With r2SCAN, we obtain for LaSO [#64] (-1.5% uniaxial strain parallel to [100]) a lowest optical phonon at the zone centre (negative if imaginary) of 109.8 cm⁻¹.

With PBEsol, we obtain for Ti2SnPb3O9 [#123] a density of 8.635 g/cm³, a mean distance to the nearest neighbour of 2.125 Å, a lattice constant a of 3.982 Å, a lattice constant c of 11.88 Å and a mean distance from the Sn site to its 6 nearest neighbours of 2.020 Å.

Calculations on W4SSe7 [#6] (shear strain of +1.2% between the [010] and [001] directions) with PBE+D3(BJ) yield a hole mass (harmonic mean over directions) of 0.809 m_e, an energy relative to the unstrained cell of 0.200 meV/atom and a shear stress of 0.278 GPa.

With PBE, we obtain for B2 PtTi [#221] (at a pressure of 9 GPa) (remark: without LO-TO splitting) a top optical phonon of 164 cm⁻¹.

Calculations on CsCl-type AgLi [#221] with TPSS yield a volume of 15.3 Å³ per atom. In experiments on AgLi (Pm-3m), the volume is 15.90 Å³/atom (diffraction).

Calculations on Ga2InAs3 [#44] (at a pressure of 1.5 GPa) with PBEsol yield a longest distance from Ga to its first shell of neighbours of 2.451 Å and a change in volume of -2.224 %.

With PBE0@PBE, we obtain for Sr3GaPO7 [P63mc] (on the lattice of Ba3GaPO7) a theoretical band gap of 5.22 eV.

With PBE, we obtain for NbDySrBaO6 [#216] a net moment of 0.50 μB per atom.

Calculations on AlGa2YO6 [#146] with SevenNet-l3i5 (machine-learned potential) yield a shear modulus (Hill average) of 66.78 GPa, a Young's modulus (Hill average) of 176.3 GPa, an elastic constant C11 of 295.6 GPa, an elastic constant C12 of 150.6 GPa, an elastic constant C13 of 91.57 GPa and an elastic constant C33 of 236.6 GPa.

Calculations on NbTl3Se4 [#217] with HSEsol yield a theoretical band gap of 2.83 eV.

Calculations on MnKP [#129] (-1.5% equibiaxial strain in (001)) with LDA (remark: not the ground state) yield a theoretical band gap of 0.00 eV.

With WC, we obtain for GeBiSbTe4 [#12] (remark: doubtful: the average over energy may be far from the value at the Fermi level itself, and can even change the other way) a density of states within about 0.4 eV of the Fermi level of 0.431 states/eV per atom.